{"formula": "IrTeF", "sg": "P3m1", "xc": "r2SCAN+D3(BJ)", "energy of formation [eV per atom]": -0.75}
{"formula": "Nb₃Zr₂W₃", "sg": "Immm", "xc": "PBEsol", "density of states within about 0.2 eV of the Fermi level [states/eV per atom]": 1.071, "shear modulus (Hill average) [GPa]": 49.04, "Young's modulus (Hill average) [GPa]": 134.9, "Poisson's ratio (Hill average)": 0.376, "longitudinal speed of sound in a polycrystal [km/s]": 4.544, "transverse speed of sound in a polycrystal [km/s]": 2.026}
{"formula": "Sr3Cd4Si2", "sg": "C2/m", "xc": "PBEsol", "calculated band gap [eV]": 0.00}
{"formula": "ZnSeO₄", "sg": "I4₁/a", "case": "uniaxially strained by +1.5% along [100]", "xc": "rev-vdW-DF2", "volume [Å³ per atom]": 12.1}
{"formula": "MnPd₃", "sg": "P6₃/mmc", "xc": "r2SCAN", "elastic Debye temperature [K]": 286.1}
{"formula": "Bi₂PS₂", "sg": "C2/m", "xc": "r2SCAN", "onset of strong absorption (10 per μm) [eV]": 1.770, "reflectance at 589 nm [%]": 40.49, "refractive index at 589 nm": 4.338, "extinction coefficient at 589 nm": 0.815, "refractive index at 193 nm": 0.992, "extinction coefficient at 193 nm": 2.144}
{"formula": "BaMg₂P₂O₈", "sg": "P-3", "case": "(0001) plane strained biaxially by -2%", "xc": "SevenNet-0 (machine-learned potential)", "volume [Å³ per atom]": 15.5}
{"formula": "Lu₃Zn₄Si₂", "sg": "P-62m", "xc": "AM05", "energy of formation [eV per atom]": -0.58}
{"formula": "Cd₂PtO₄", "sg": "Cmmm", "xc": "r2SCAN", "lowest optical phonon at the zone centre (negative if imaginary) [cm⁻¹]": 71.50}
{"formula": "PbCr₂O₅", "sg": "P2₁/m", "xc": "PBEsol", "remark": "not the ground state", "volume [Å³ per atom]": 13.0}
{"formula": "C", "sg": "P4₃2₁2", "xc": "PBEsol", "shear modulus (Hill average) [GPa]": 500.9, "Young's modulus (Hill average) [GPa]": 1074, "elastic constant C11 [GPa]": 1206, "elastic constant C12 [GPa]": 52.24, "elastic constant C13 [GPa]": 90.53, "experiment": "C (diamond, Fd-3m): shear modulus = 535 GPa (isotropic average), Young's modulus = 1200 GPa (298 K)"}
{"formula": "Pt6Al", "sg": "R-3", "xc": "MS-PBEl", "remark": "doubtful: it includes the strain energy of another functional's geometry", "energy of formation [eV per atom]": -0.24}
{"formula": "CoPt₂Cu₂", "sg": "P-3m1", "xc": "PBEsol+DMFT", "largest lasting moment of a d shell in the paramagnet [μB]": 1.612, "largest instantaneous moment of a d shell [μB]": 1.877, "mass enhancement of the quasiparticles": 4.396}
{"formula": "WMoS3Se", "case": "sheet, +1% uniaxial strain in its plane, at right angles to a shortest lattice vector", "xc": "Stillinger-Weber (force field)", "lowest optical phonon at the zone centre (negative if imaginary) [cm⁻¹]": 129.7}
{"formula": "CsMnFeO₆", "sg": "P-31c", "xc": "TPSS", "remark": "not the ground state; doubtful: it includes the strain energy of another functional's geometry", "energy relative to the P-31m order [meV/atom]": -4.535}
{"formula": "Xe", "sg": "Im-3m", "xc": "HSE06+D3", "calculated smallest direct gap [eV]": 7.379, "median energy of the optical transitions [eV]": 11.40, "experiment": "Xe (Fm-3m): band gap = 9.33 eV (limit of the j=3/2 exciton series)"}